Compound & Space group & Theory & Result & measured \\
\hline
spinel CdCr2O4 & Fd-3m & PBE+U & unit-cell parameter a 8.718 Å & a = 8.57 Å (spinel structure) \\
scheelite-type BaMoO4 & I41/a & RPBE & elastic constant C$_{33}$ 63.6 GPa; elastic constant C$_{44}$ 19.9 GPa; elastic constant C$_{66}$ 20.1 GPa & - \\
geikielite (magnesium titanium trioxide) & - & r2SCAN+D3 & highest Γ-point phonon frequency including LO-TO splitting 823 1/cm & - \\
Heusler Ni2HfAl & Fm-3m & LDA & V/N 13.2 Å³ per atom & - \\
YNi2B2C & I4/mmm & optB86b-vdW & formation energy -0.56 eV atom⁻¹ & - \\
dicalcium magnesium disilicate (Ca$_{2}$MgSi$_{2}$O$_{7}$) & No. 113 & vdW-DF2 & elastic constant C$_{33}$ 154 GPa; elastic constant C$_{44}$ 24.2 GPa; elastic constant C$_{66}$ 60.4 GPa & C33 151 GPa (295 K, piezoelectric resonance), C44 30 GPa (295 K, piezoelectric resonance), C66 54 GPa (295 K, piezoelectric resonance) \\
cubic zirconium(IV) oxide & - & HSEsol & V/N 10.7 Å³ per atom & volume 10.99 Å³/atom (diffraction) \\
L12 In$_{3}$Yb & - & vdW-DF3-opt2 & formation energy -0.39 eV atom⁻¹ & - \\